Relaxed structures from a DFT study of C on Se's site in Bi2Se3 (R-3m)

They can include metastable forms and reference structures, such as a clean host or a free molecule. Learned potentials proposed many of the starting structures, and made any amorphous part.

A periodic cell (Bi38CSe56, charge +4), relaxed in r2SCAN+rVV10:
95
Lattice="-4.1447 9.5717 -9.76 -14.5063 3.5894 0 -4.1447 11.9646 9.76" pbc="T T T"
Bi -16.422 11.846 -8.054
Bi -8.46 12.032 -7.868
Bi -12.463 11.923 -7.781
Se -14.526 10.684 -6.326
Se -10.395 10.755 -6.274
Se -12.484 14.371 -6.276
Se -8.293 14.355 -6.238
Se -4.155 7.696 -6.059
Se -5.74 10.5 -6.062
C -4.13 9.563 -6.05
Se -17.011 14.073 -6.044
Se -10.299 5.99 -3.464
Se -16.607 9.602 -3.457
Se -12.405 9.57 -3.471
Se -10.384 13.172 -3.464
Se -12.474 16.738 -3.474
Se -8.302 16.731 -3.459
Se -6.176 6.025 -3.447
Se -8.245 9.627 -3.447
Se -14.549 13.121 -3.405
Se -6.199 13.113 -3.439
Se -16.634 16.702 -3.404
Bi -8.263 4.843 -2.013
Bi -4.136 4.8 -1.966
Bi -14.501 8.387 -1.98
Bi -10.325 8.432 -1.956
Bi -10.404 15.548 -1.977
Bi -6.186 15.52 -1.983
Bi -8.301 19.155 -1.951
Bi -5.987 8.532 -1.888
Bi -8.297 11.94 -1.948
Bi -12.435 11.976 -1.889
Bi -18.678 15.411 -1.879
Bi -14.534 15.534 -1.9
Bi -16.599 19.096 -1.883
Bi -12.47 19.124 -1.948
Bi -16.617 11.98 -1.835
Se -14.614 10.8 -0.076
Se -10.372 3.54 0.024
Se -14.484 3.595 -0.014
Se -12.472 7.212 -0.007
Se -4.192 7.185 0.033
Se -10.36 10.766 0.01
Se -6.23 10.763 0.018
Se -16.614 14.326 0.026
Se -12.443 14.329 0.021
Se -18.663 17.844 -0.037
Se -14.521 17.933 0.021
Se -10.373 17.961 0.046
Se -20.72 21.528 0.014
Se -16.606 21.528 0.006
Se -12.43 21.519 0.044
Se -6.117 3.529 0.149
Se -2.052 3.577 0.053
Se -8.3 7.16 0.077
Se -8.3 14.473 0.119
Bi -14.491 6.168 1.71
Bi -10.179 6.086 1.795
Bi -10.557 20.217 1.758
Bi -12.436 9.62 1.942
Bi -14.538 13.162 1.95
Bi -8.328 16.55 1.887
Bi -16.599 16.719 1.943
Bi -12.501 16.682 1.93
Bi -18.648 20.236 1.892
Bi -14.59 20.304 1.92
Bi -16.618 9.611 1.962
Bi -8.291 9.627 2.008
Bi -4.16 9.565 1.999
Bi -10.425 13.119 1.958
Bi -6.201 13.111 2.007
Bi -6.202 6.021 2.053
Se -14.53 8.404 3.425
Se -12.471 19.117 3.437
Se -10.388 8.376 3.455
Se -16.588 11.97 3.517
Se -12.473 11.968 3.515
Se -8.309 11.981 3.532
Se -18.64 15.543 3.534
Se -14.528 15.532 3.505
Se -10.38 15.507 3.476
Se -6.224 15.49 3.475
Se -16.597 19.102 3.493
Se -6.233 8.406 3.559
Se -14.508 10.74 6.279
Se -10.388 10.756 6.299
Se -6.241 10.765 6.296
Se -16.591 14.35 6.281
Se -12.415 14.379 6.297
Se -8.294 14.354 6.302
Se -18.659 17.926 6.274
Bi -14.497 13.133 7.801
Bi -10.371 13.133 7.798
Bi -6.201 13.142 7.826
Bi -16.626 16.717 7.819

A periodic cell (Bi38CSe56, charge +4), relaxed in r2SCAN+rVV10:
95
Lattice="-4.1447 9.5717 -9.76 -14.5063 3.5894 0 -4.1447 11.9646 9.76" pbc="T T T"
Bi -16.414 11.852 -8.042
Bi -8.453 12.042 -7.88
Bi -12.446 11.92 -7.785
Se -14.519 10.696 -6.309
Se -10.378 10.759 -6.256
Se -12.457 14.366 -6.256
Se -8.304 14.359 -6.231
Se -4.146 7.706 -6.039
C -4.133 9.574 -6.039
Se -5.743 10.519 -6.042
Se -17.017 14.083 -6.043
Se -10.302 6.001 -3.493
Se -6.176 6.044 -3.456
Se -16.6 9.589 -3.47
Se -12.413 9.567 -3.493
Se -8.233 9.617 -3.456
Se -6.201 13.114 -3.457
Se -10.385 13.169 -3.486
Se -12.477 16.732 -3.488
Se -8.306 16.731 -3.476
Se -14.568 13.125 -3.433
Se -16.638 16.681 -3.425
Bi -8.273 4.844 -2.03
Bi -4.141 4.799 -1.977
Bi -14.504 8.378 -1.975
Bi -10.331 8.433 -1.966
Bi -8.306 11.94 -1.961
Bi -10.411 15.54 -1.977
Bi -6.202 15.516 -1.987
Bi -12.48 19.117 -1.952
Bi -8.308 19.15 -1.953
Bi -5.977 8.544 -1.882
Bi -12.459 11.972 -1.91
Bi -18.692 15.405 -1.863
Bi -14.549 15.522 -1.907
Bi -16.605 19.084 -1.9
Bi -16.627 11.963 -1.825
Se -14.6 10.799 -0.073
Se -14.48 3.601 -0.018
Se -10.355 3.552 0.027
Se -2.05 3.585 0.044
Se -12.456 7.195 0.001
Se -4.184 7.18 0.032
Se -10.37 10.777 0.003
Se -6.24 10.763 0.023
Se -16.615 14.326 0.028
Se -12.442 14.33 0.023
Se -18.664 17.852 -0.035
Se -14.524 17.933 0.021
Se -10.374 17.962 0.047
Se -20.711 21.53 0.019
Se -16.595 21.52 0.007
Se -12.434 21.517 0.044
Se -6.131 3.533 0.138
Se -8.354 7.134 0.099
Se -8.302 14.46 0.12
Bi -14.5 6.174 1.716
Bi -10.206 6.067 1.84
Bi -10.549 20.229 1.755
Bi -12.427 9.621 1.931
Bi -8.315 16.55 1.878
Bi -12.487 16.692 1.931
Bi -18.629 20.25 1.904
Bi -14.573 20.305 1.927
Bi -6.214 6.025 2.039
Bi -16.61 9.614 1.974
Bi -8.294 9.623 1.995
Bi -4.152 9.566 2.003
Bi -10.41 13.131 1.964
Bi -6.203 13.112 2.021
Bi -14.527 13.165 1.958
Bi -16.586 16.725 1.952
Se -14.518 8.413 3.444
Se -10.385 8.395 3.472
Se -16.588 11.973 3.539
Se -12.469 11.961 3.523
Se -8.314 11.968 3.548
Se -18.64 15.541 3.55
Se -14.521 15.532 3.521
Se -10.379 15.52 3.494
Se -6.217 15.5 3.492
Se -16.589 19.103 3.516
Se -12.461 19.122 3.453
Se -6.242 8.405 3.561
Se -14.514 10.734 6.263
Se -10.387 10.752 6.275
Se -6.24 10.76 6.28
Se -16.584 14.345 6.276
Se -8.302 14.349 6.288
Se -12.422 14.368 6.267
Se -18.65 17.924 6.265
Bi -14.499 13.126 7.804
Bi -10.387 13.127 7.789
Bi -6.208 13.139 7.818
Bi -16.615 16.717 7.822

A periodic cell (Bi20CSe29, charge +4), relaxed in r2SCAN+rVV10 with forces of up to 0.12 eV/Å left:
50
Lattice="-10.3616 3.5894 0 -4.1447 -4.7858 -9.76 -6.217 -5.9823 9.76" pbc="T T T"
Se -4.162 -4.751 -9.694
Bi -12.46 -2.564 -7.76
Bi -8.415 -2.442 -7.849
Se -14.566 -3.629 -6.218
Se -10.376 -3.649 -6.217
Se -6.283 -3.552 -6.226
Se -12.613 -0.001 -6.053
C -12.353 0.243 -4.124
Se -10.89 -0.911 -3.569
Se -16.671 -4.85 -3.504
Se -12.564 -4.752 -3.473
Se -8.297 -4.796 -3.504
Se -6.136 -1.251 -3.492
Bi -3.965 -2.587 -2.183
Bi -18.737 -6.039 -1.966
Bi -10.452 -5.952 -2.039
Bi -8.093 -2.47 -1.96
Bi -6.386 -6.124 -1.884
Bi -14.639 -5.985 -1.936
Bi -12.559 -2.438 -1.837
Bi -10.259 1.284 -1.64
Se -8.27 -7.096 -0.151
Se -10.603 -3.482 -0.186
Se -6.27 -3.525 -0.183
Se -16.657 -7.215 0.043
Se -12.43 -7.237 -0.008
Se -4.154 -0.107 -0.028
Se -12.517 0.015 0.05
Se -14.681 -3.618 0.093
Se -8.332 0.029 0.112
Bi -16.616 -4.777 1.946
Bi -8.326 -4.759 1.922
Bi -12.55 -4.73 1.98
Bi -14.51 -1.179 2.001
Bi -10.415 -1.201 1.997
Bi -6.189 -1.241 1.986
Bi -2.112 -1.213 1.951
Bi -10.553 -8.319 2.062
Se -14.599 -5.977 3.479
Se -10.435 -5.897 3.476
Se -6.342 -5.916 3.464
Se -8.335 -2.416 3.49
Se -12.538 -2.404 3.562
Se -4.165 -2.387 3.552
Se -8.118 -7.433 6.099
Se -14.559 -3.676 6.326
Se -10.368 -3.589 6.316
Se -6.307 -3.617 6.275
Bi -12.385 -4.808 7.844
Bi -8.314 -4.633 8.002

A periodic cell (Bi38CSe56, charge +4), relaxed in r2SCAN+rVV10 with forces of up to 0.13 eV/Å left:
95
Lattice="-4.1447 9.5717 -9.76 -14.5063 3.5894 0 -4.1447 11.9646 9.76" pbc="T T T"
Bi -16.577 11.734 -7.935
Bi -12.457 12.004 -7.832
Bi -8.326 11.951 -7.814
Se -14.492 10.628 -6.353
Se -4.137 7.159 -6.311
Se -10.391 10.76 -6.28
Se -6.2 10.777 -6.297
Se -12.467 14.337 -6.303
Se -8.29 14.363 -6.254
Se -16.509 14.385 -6.203
C -16.013 14.675 -4.423
Se -14.911 13.404 -3.614
Se -16.532 16.29 -3.625
Se -10.355 5.961 -3.502
Se -6.2 5.999 -3.463
Se -12.412 9.582 -3.476
Se -8.223 9.575 -3.484
Se -6.155 13.123 -3.463
Se -10.352 13.169 -3.472
Se -8.281 16.756 -3.469
Se -16.643 9.626 -3.422
Se -12.465 16.751 -3.396
Bi -4.19 4.775 -1.979
Bi -10.331 8.348 -2.006
Bi -8.275 11.979 -1.99
Bi -6.201 15.48 -1.965
Bi -12.447 4.823 -1.934
Bi -8.295 4.783 -1.942
Bi -14.501 8.439 -1.942
Bi -6.121 8.423 -1.939
Bi -10.306 15.581 -1.919
Bi -12.404 19.183 -1.903
Bi -8.289 19.167 -1.933
Bi -16.556 19.342 -1.878
Bi -12.279 11.905 -1.829
Bi -16.922 11.963 -1.826
Bi -18.761 15.312 -1.778
Bi -14.377 15.628 -1.654
Se -10.441 10.819 -0.103
Se -14.641 10.88 -0.11
Se -18.622 17.75 -0.145
Se -16.596 21.429 -0.102
Se -14.488 3.609 0.017
Se -10.357 3.608 0.004
Se -6.225 3.593 0.045
Se -12.432 7.211 -0.024
Se -8.251 7.226 -0.007
Se -4.182 7.167 0.034
Se -6.244 10.771 0.007
Se -16.629 14.325 0.04
Se -12.433 14.34 0.016
Se -8.285 14.357 0.004
Se -14.526 17.948 0.002
Se -10.367 17.946 0.009
Se -20.728 21.541 0.034
Se -12.444 21.556 0.02
Se -2.042 3.594 0.068
Bi -10.255 6.096 1.742
Bi -14.67 6.081 1.84
Bi -12.525 9.592 1.892
Bi -6.238 13.188 1.937
Bi -8.338 16.709 1.917
Bi -18.648 20.226 1.927
Bi -10.348 20.348 1.903
Bi -6.212 5.941 1.993
Bi -16.609 9.618 1.961
Bi -8.274 9.559 2.038
Bi -4.148 9.596 2.03
Bi -14.527 13.164 1.968
Bi -10.361 13.179 1.981
Bi -16.585 16.715 1.976
Bi -12.441 16.77 1.977
Bi -14.479 20.347 1.979
Se -10.419 8.422 3.417
Se -14.557 8.429 3.468
Se -6.265 8.38 3.54
Se -16.588 11.986 3.532
Se -12.447 11.963 3.464
Se -8.298 11.974 3.497
Se -10.38 15.548 3.507
Se -6.225 15.539 3.479
Se -18.677 15.571 3.515
Se -14.508 15.553 3.506
Se -16.569 19.117 3.483
Se -12.417 19.155 3.491
Se -14.514 10.813 6.298
Se -10.34 10.832 6.303
Se -6.217 10.787 6.293
Se -16.612 14.394 6.267
Se -12.424 14.381 6.284
Se -8.274 14.359 6.277
Se -18.662 17.977 6.299
Bi -14.527 13.233 7.77
Bi -10.31 13.207 7.837
Bi -6.179 13.167 7.841

A periodic cell (Bi38CSe56, charge +4), relaxed in r2SCAN+rVV10:
95
Lattice="-4.1447 9.5717 -9.76 -14.5063 3.5894 0 -4.1447 11.9646 9.76" pbc="T T T"
Bi -16.554 11.747 -7.922
Bi -6.183 8.399 -7.843
Bi -12.441 12.002 -7.816
Bi -8.325 11.961 -7.793
Se -4.118 7.167 -6.286
Se -14.492 10.662 -6.309
Se -6.2 10.788 -6.266
Se -12.47 14.343 -6.281
Se -10.389 10.755 -6.241
Se -16.592 14.345 -6.238
Se -8.307 14.364 -6.222
C -16.022 14.678 -4.492
Se -14.897 13.419 -3.702
Se -16.517 16.302 -3.721
Se -10.346 5.965 -3.531
Se -6.184 6.011 -3.51
Se -12.42 9.574 -3.486
Se -8.211 9.571 -3.519
Se -6.164 13.124 -3.482
Se -10.373 13.152 -3.492
Se -8.295 16.757 -3.494
Se -16.636 9.63 -3.449
Se -12.466 16.742 -3.423
Bi -12.452 4.814 -1.957
Bi -8.29 4.788 -1.956
Bi -4.19 4.772 -2.009
Bi -10.318 8.336 -2.01
Bi -6.039 8.45 -2.017
Bi -8.281 11.97 -2.017
Bi -6.219 15.495 -1.976
Bi -14.521 8.43 -1.947
Bi -10.33 15.567 -1.925
Bi -12.423 19.175 -1.91
Bi -8.303 19.155 -1.942
Bi -16.576 19.339 -1.859
Bi -12.291 11.877 -1.824
Bi -16.962 11.976 -1.828
Bi -18.782 15.357 -1.725
Bi -14.404 15.616 -1.693
Se -10.437 10.812 -0.097
Se -18.649 17.813 -0.093
Se -16.586 21.44 -0.093
Se -14.481 3.614 0.014
Se -10.335 3.595 -0.019
Se -6.221 3.595 0.037
Se -12.419 7.215 -0.023
Se -8.297 7.203 0.017
Se -4.192 7.185 0.009
Se -6.237 10.748 -0.016
Se -14.58 10.823 -0.023
Se -16.638 14.32 0.041
Se -12.454 14.349 0.011
Se -8.286 14.346 0.011
Se -14.531 17.936 0.004
Se -10.362 17.946 0.013
Se -20.715 21.535 0.029
Se -12.443 21.549 0.023
Se -2.07 3.6 0.063
Bi -10.262 6.101 1.726
Bi -14.676 6.099 1.837
Bi -12.526 9.617 1.884
Bi -8.312 16.721 1.922
Bi -6.227 5.932 2.01
Bi -16.603 9.628 1.98
Bi -4.139 9.599 2.048
Bi -14.509 13.17 2.004
Bi -10.351 13.189 1.993
Bi -6.227 13.181 1.955
Bi -16.568 16.728 2.012
Bi -12.418 16.775 1.986
Bi -18.634 20.243 1.956
Bi -14.456 20.349 2
Bi -8.288 9.554 2.073
Se -10.39 8.383 3.449
Se -14.555 8.435 3.482
Se -12.447 11.97 3.507
Se -8.309 11.976 3.533
Se -6.214 15.532 3.502
Se -18.675 15.572 3.548
Se -14.494 15.566 3.543
Se -10.363 15.556 3.529
Se -16.569 19.118 3.524
Se -12.403 19.161 3.52
Se -6.268 8.367 3.566
Se -16.596 11.99 3.57
Se -16.611 14.387 6.243
Se -12.423 14.38 6.246
Se -8.267 14.353 6.239
Se -14.51 10.794 6.277
Se -10.359 10.807 6.282
Se -6.224 10.773 6.268
Se -18.664 17.973 6.271
Bi -14.531 13.231 7.755
Bi -10.323 13.202 7.805
Bi -6.193 13.152 7.828

A periodic cell (Bi20CSe29, charge +4), relaxed in r2SCAN+rVV10 with forces of up to 0.49 eV/Å left:
50
Lattice="-10.3616 3.5894 0 -4.1447 -4.7858 -9.76 -6.217 -5.9823 9.76" pbc="T T T"
Bi -12.428 -2.321 -7.901
Bi -8.233 -2.343 -7.813
Se -6.064 -3.582 -6.255
Se -14.399 -3.544 -6.265
Se -10.301 -3.517 -6.333
Se -12.408 -0.043 -6.237
Se -8.263 -4.801 -4.51
Se -12.294 -4.799 -3.471
Se -16.526 -4.719 -3.439
Se -10.213 -1.277 -3.432
Se -6.13 -1.212 -3.45
C -8.237 -4.87 -2.783
Bi -18.595 -6.044 -2.003
Bi -14.448 -5.991 -1.963
Bi -10.366 -6.058 -1.869
Bi -12.195 -2.464 -1.871
Bi -10.297 1.187 -1.935
Bi -8.134 -2.351 -1.817
Bi -4.034 -2.234 -1.837
Bi -6.258 -6.096 -1.656
Se -12.305 -7.167 -0.056
Se -10.403 -3.549 -0.083
Se -4.052 -0.095 -0.117
Se -20.651 -7.167 -0.017
Se -16.451 -7.18 -0.002
Se -8.15 -7.151 -0.03
Se -14.489 -3.587 0.032
Se -8.202 -0.07 -0.046
Se -12.335 -0.01 0.046
Se -6.144 -3.591 0.083
Bi -14.395 -1.261 1.927
Bi -1.952 -1.25 1.897
Bi -6.161 -1.232 1.929
Bi -10.293 -8.377 1.994
Bi -16.502 -4.833 1.988
Bi -12.325 -4.792 2.023
Bi -10.283 -1.162 1.986
Bi -8.14 -4.77 2.074
Se -14.426 -6.011 3.522
Se -10.288 -5.988 3.54
Se -6.128 -5.995 3.534
Se -12.348 -2.399 3.523
Se -8.179 -2.362 3.533
Se -4.044 -2.403 3.483
Se -14.468 -3.621 6.219
Se -10.301 -3.567 6.212
Se -6.114 -3.572 6.233
Se -8.232 -7.189 6.27
Bi -8.208 -4.739 7.732
Bi -12.381 -4.735 7.758

A periodic cell (Bi38CSe56, charge +4), relaxed in r2SCAN+rVV10 with forces of up to 0.14 eV/Å left:
95
Lattice="-4.1447 9.5717 -9.76 -14.5063 3.5894 0 -4.1447 11.9646 9.76" pbc="T T T"
Bi -16.609 11.938 -7.893
Bi -12.476 11.986 -7.931
Bi -8.3 11.961 -7.93
Se -10.384 10.785 -6.367
Se -6.144 10.769 -6.357
Se -4.147 7.161 -6.333
Se -14.499 10.756 -6.319
Se -16.608 14.327 -6.272
Se -12.451 14.319 -6.284
Se -8.272 14.337 -6.284
Se -8.324 9.56 -4.532
Se -10.333 6.036 -3.467
Se -16.541 9.579 -3.483
Se -12.367 9.565 -3.48
Se -14.446 13.149 -3.466
Se -10.275 13.144 -3.472
Se -12.437 16.745 -3.49
Se -16.572 16.774 -3.456
Se -8.293 16.777 -3.514
Se -6.231 6.053 -3.42
Se -6.227 13.159 -3.426
C -8.341 9.519 -2.819
Bi -8.299 4.727 -1.99
Bi -14.491 8.326 -2.009
Bi -12.328 11.977 -1.969
Bi -10.343 15.573 -1.961
Bi -6.219 15.62 -1.99
Bi -12.404 19.147 -1.958
Bi -16.516 19.208 -1.976
Bi -8.278 19.159 -1.959
Bi -4.123 4.794 -1.948
Bi -16.389 11.914 -1.873
Bi -14.468 15.565 -1.918
Bi -10.442 8.362 -1.805
Bi -8.251 12.019 -1.775
Bi -18.604 15.741 -1.846
Bi -6.364 8.241 -1.619
Se -14.605 10.826 -0.128
Se -8.274 14.288 -0.057
Se -18.65 17.831 -0.109
Se -14.472 3.611 -0.028
Se -10.354 3.614 -0.006
Se -6.195 3.601 -0.001
Se -2.043 3.61 -0.025
Se -12.391 7.202 -0.05
Se -8.262 7.184 -0.001
Se -4.194 7.212 -0.028
Se -10.354 10.769 0.02
Se -16.567 14.346 0.011
Se -12.411 14.354 -0.001
Se -14.499 17.949 -0.024
Se -10.345 17.934 -0.035
Se -20.716 21.53 -0.026
Se -16.573 21.538 -0.027
Se -12.414 21.549 -0.033
Se -6.228 10.772 0.071
Bi -12.421 16.691 1.844
Bi -14.539 20.311 1.833
Bi -10.354 20.323 1.82
Bi -14.519 5.982 1.854
Bi -14.53 13.187 1.936
Bi -16.546 16.727 1.931
Bi -8.286 16.755 1.928
Bi -10.418 5.919 2.015
Bi -6.191 5.958 1.996
Bi -16.59 9.554 1.96
Bi -12.384 9.566 1.988
Bi -8.257 9.611 2.016
Bi -4.129 9.584 1.972
Bi -6.21 13.145 1.993
Bi -10.379 13.159 1.951
Bi -18.65 20.388 1.953
Se -14.512 8.368 3.439
Se -10.356 15.563 3.448
Se -12.411 19.125 3.398
Se -16.563 19.155 3.435
Se -10.404 8.371 3.512
Se -6.207 8.373 3.511
Se -16.566 11.954 3.484
Se -12.437 11.957 3.475
Se -8.28 11.982 3.522
Se -18.623 15.559 3.496
Se -14.476 15.558 3.458
Se -6.206 15.578 3.47
Se -12.424 14.346 6.247
Se -16.568 14.353 6.246
Se -18.638 17.927 6.225
Se -14.492 10.791 6.252
Se -10.335 10.789 6.252
Se -6.208 10.776 6.258
Se -8.277 14.385 6.258
Bi -14.507 13.162 7.798
Bi -10.33 13.18 7.804
Bi -6.215 13.162 7.789
Bi -16.57 16.741 7.759

A periodic cell (Bi38CSe56, charge +3, atomic moments summing to 0.6 μB), relaxed in r2SCAN+rVV10:
95
Lattice="-4.1447 9.5717 -9.76 -14.5063 3.5894 0 -4.1447 11.9646 9.76" pbc="T T T"
Se -18.588 13.132 -9.747
Bi -12.371 11.912 -7.833
Bi -16.439 12.003 -7.795
Bi -8.292 11.992 -7.807
Se -4.13 7.103 -6.305
Se -14.408 10.769 -6.31
Se -10.347 10.768 -6.289
Se -6.223 10.765 -6.312
Se -16.547 14.363 -6.272
Se -12.451 14.384 -6.321
Se -8.276 14.373 -6.271
C -4.073 6.563 -4.494
Se -5.739 6.252 -3.658
Se -16.906 9.799 -3.699
Se -10.333 5.922 -3.482
Se -12.359 9.548 -3.487
Se -8.148 9.587 -3.49
Se -10.374 13.172 -3.515
Se -6.183 13.155 -3.473
Se -16.603 16.729 -3.459
Se -8.29 16.732 -3.48
Se -12.435 16.753 -3.503
Se -14.537 13.167 -3.447
Bi -10.211 8.381 -1.982
Bi -8.288 11.962 -2.008
Bi -10.363 15.548 -1.957
Bi -14.492 15.561 -1.954
Bi -12.428 19.116 -1.958
Bi -8.444 4.681 -1.859
Bi -14.315 8.294 -1.919
Bi -5.898 8.652 -1.919
Bi -12.415 11.96 -1.949
Bi -16.639 12.13 -1.851
Bi -18.667 15.457 -1.943
Bi -6.206 15.532 -1.939
Bi -16.571 19.099 -1.93
Bi -8.296 19.106 -1.936
Bi -4.082 4.671 -1.741
Se -12.51 7.215 -0.162
Se -10.322 3.586 -0.077
Se -6.181 3.624 -0.057
Se -10.351 10.738 -0.057
Se -14.613 10.795 -0.148
Se -2.03 3.588 -0.022
Se -8.253 7.16 -0.029
Se -4.133 7.196 0.007
Se -6.204 10.801 0
Se -12.436 14.344 -0.018
Se -8.287 14.326 -0.013
Se -16.597 14.376 -0.008
Se -18.645 17.903 -0.025
Se -14.511 17.949 0.004
Se -10.358 17.945 -0.005
Se -16.581 21.546 -0.018
Se -12.408 21.531 0.03
Se -20.703 21.555 0.001
Bi -8.32 16.57 1.806
Bi -18.661 20.279 1.843
Bi -10.566 20.387 1.81
Bi -14.492 5.915 1.946
Bi -10.239 6.027 1.876
Bi -6.186 6.016 1.94
Bi -16.573 9.572 1.939
Bi -12.47 9.587 1.877
Bi -8.3 9.582 1.903
Bi -10.385 13.112 1.88
Bi -14.515 13.155 1.9
Bi -16.581 16.743 1.943
Bi -12.454 16.711 1.885
Bi -14.568 20.296 1.901
Bi -4.145 9.568 1.976
Bi -6.213 13.135 1.964
Se -14.496 8.37 3.432
Se -10.393 8.389 3.403
Se -12.459 11.941 3.433
Se -10.355 15.504 3.425
Se -6.217 15.544 3.431
Se -12.475 19.143 3.428
Se -6.229 8.384 3.478
Se -16.561 11.955 3.474
Se -8.308 11.95 3.459
Se -14.492 15.52 3.453
Se -18.641 15.554 3.501
Se -16.59 19.124 3.465
Se -14.509 10.707 6.249
Se -16.589 14.289 6.243
Se -18.639 17.904 6.24
Se -10.36 10.749 6.27
Se -6.215 10.75 6.279
Se -12.451 14.334 6.284
Se -8.263 14.352 6.323
Bi -16.624 16.669 7.749
Bi -14.546 13.044 7.787
Bi -10.392 13.138 7.764
Bi -6.176 13.124 7.823

A periodic cell (Bi38CSe56, charge +3, atomic moments summing to 0.7 μB), relaxed in r2SCAN+rVV10 with forces of up to 0.13 eV/Å left:
95
Lattice="-4.1447 9.5717 -9.76 -14.5063 3.5894 0 -4.1447 11.9646 9.76" pbc="T T T"
Bi -16.414 12.06 -7.958
Bi -12.395 11.948 -7.773
Bi -8.346 12.037 -7.813
Se -14.52 10.761 -6.305
Se -6.21 10.787 -6.305
Se -16.516 14.391 -6.343
Se -12.457 14.371 -6.254
Se -10.353 10.777 -6.247
Se -8.298 14.375 -6.237
Se -4.24 9.31 -4.609
Se -10.31 5.999 -3.465
Se -6.17 6.058 -3.457
Se -16.616 9.614 -3.454
Se -12.416 9.585 -3.459
Se -10.35 13.175 -3.452
Se -8.296 16.732 -3.456
Se -8.212 9.614 -3.42
Se -6.18 13.123 -3.444
Se -14.545 13.152 -3.421
Se -16.596 16.705 -3.42
Se -12.449 16.749 -3.45
C -4.264 9.545 -2.866
Bi -8.206 4.879 -1.978
Bi -8.263 11.936 -1.964
Bi -4.106 4.787 -1.899
Bi -14.486 8.397 -1.928
Bi -10.342 8.399 -1.919
Bi -12.407 11.979 -1.911
Bi -18.624 15.495 -1.86
Bi -14.51 15.54 -1.879
Bi -10.375 15.582 -1.921
Bi -6.182 15.553 -1.932
Bi -16.56 19.118 -1.871
Bi -12.414 19.122 -1.917
Bi -8.283 19.132 -1.925
Bi -16.581 11.972 -1.832
Bi -6.145 8.411 -1.723
Se -14.612 10.805 -0.077
Se -2.07 3.588 0.007
Se -12.433 7.195 -0.04
Se -8.271 7.183 0.015
Se -10.363 10.778 0.016
Se -12.43 14.343 0.038
Se -16.595 14.355 0.044
Se -18.661 17.891 0.016
Se -14.517 17.947 0.05
Se -10.367 17.946 0.022
Se -20.705 21.519 -0.014
Se -16.576 21.52 0.029
Se -10.418 3.55 0.086
Se -6.207 3.574 0.071
Se -4.148 7.181 0.062
Se -6.219 10.793 0.072
Se -8.282 14.505 0.161
Se -12.296 21.473 0.153
Bi -14.498 5.993 1.864
Bi -10.321 6.049 1.928
Bi -12.432 9.556 1.93
Bi -8.331 16.588 1.909
Bi -12.46 16.719 1.921
Bi -18.674 20.327 1.909
Bi -10.509 20.361 1.871
Bi -6.239 5.997 1.993
Bi -16.582 9.554 1.978
Bi -8.287 9.6 1.968
Bi -4.153 9.558 2.013
Bi -10.415 13.107 1.964
Bi -6.191 13.137 2.04
Bi -14.525 13.169 1.971
Bi -16.595 16.74 1.966
Bi -14.577 20.314 1.969
Se -14.496 8.356 3.461
Se -10.403 8.407 3.489
Se -6.24 8.384 3.532
Se -16.568 11.944 3.515
Se -12.464 11.93 3.5
Se -8.303 11.948 3.521
Se -14.502 15.54 3.505
Se -10.373 15.512 3.484
Se -6.229 15.553 3.504
Se -16.61 19.138 3.505
Se -12.453 19.146 3.467
Se -18.633 15.539 3.556
Se -14.491 10.752 6.304
Se -10.37 10.77 6.338
Se -6.22 10.756 6.302
Se -16.567 14.334 6.292
Se -12.395 14.366 6.311
Se -8.297 14.375 6.31
Se -18.649 17.938 6.269
Bi -14.524 13.108 7.846
Bi -10.392 13.196 7.804
Bi -6.175 13.168 7.826
Bi -16.602 16.748 7.801
Se -18.636 15.571 9.721
